Calculations on ZrHfC2 (space group P-6m2) with PBEsol yield an elastic tensor component C33 of 351.8 GPa, an elastic tensor component C44 of 192.0 GPa, a polycrystalline Poisson's ratio ν (Hill average) of 0.243, a speed of sound (longitudinal, polycrystalline) of 6.732 km s⁻¹, a S-wave velocity of the polycrystalline material of 3.921 km s⁻¹ and a Debye characteristic temperature from elastic data of 558.8 K.
Calculations on Sr (space group Im-3m) with r2SCAN yield a density of states N(E) averaged over approximately EF ± 0.2 eV of 1.215 states/eV per atom and a mean magnitude of the group velocity on the Fermi surface of 2.994 10⁵ m/s.
With PBEsol, we obtain for O3-NaTiO2 (space group R-3m) (remark: without LO-TO splitting) a highest Γ-point phonon frequency of 595 1/cm.
With PBE, we obtain for TaZrC2 (space group P-6m2) a calculated electronic band gap of 0.00 eV.
Calculations on bct indium metal (-2.4% axial strain in the [100] direction) with PBEsol yield a cell volume per atom of 25.5 Å³/atom. As measured, unstrained In (I4/mmm) has a volume of 26.14 Å³/atom (diffraction).
With GW (G₀W₀@PBEsol), we obtain for wurtzite boron nitride (+1.6% (11-20) biaxial strain) a calculated lowest direct band-gap energy E_dir of 10.04 eV. In the lab, BN (hexagonal (h-BN), P63/mmc) shows a smallest direct gap of 6.4 eV (film, 300 K, photocurrent spectroscopy).
Calculations on B2 MgLa with PBEsol yield a 300 K electron mean free path of 3.764 nm.
Calculations on ruthenium metal with PBE yield a density of states N(E) averaged over approximately EF ± 0.2 eV of 0.709 states/eV per atom and a mean magnitude of the group velocity on the Fermi surface of 7.489 10⁵ m/s.
Calculations on ScAlN2 (space group P-4m2) with PBE yield an enthalpy of formation of -1.40 eV/atom.
With HSE06, we obtain for α-aluminum trifluoride (under 5 GPa pressure) a calculated electronic band gap of 10.77 eV. As measured, AlF3 (R-3c) at ambient pressure has a band gap of 11.0 eV (approximate value).
Calculations on InAlP2 (space group P3m1) with PBEsol yield a S-wave velocity of the polycrystalline material of 3.157 km s⁻¹ and a Debye characteristic temperature from elastic data of 369.8 K.
With PBEsol, we obtain for Be2ZnCu3 (space group P-3m1) a cell volume per atom of 10.5 Å³/atom.